Simulation summary

Measurements on Si0.75Ge0.25 (diamond-type random alloy, Fd-3m) find a highest zone-centre phonon of 502 cm⁻¹ (film, 300 K, Raman scattering). According to Tersoff (force field), GeSi3 [P-6m2] (remark: without LO-TO splitting) has a highest zone-center phonon of 521 cm-1. At the HSE06@PBE level, AlGa6InN8 [P-42m] ((001) biaxial strain, ε = +2.4%) shows a theoretical smallest direct gap of 2.335 eV.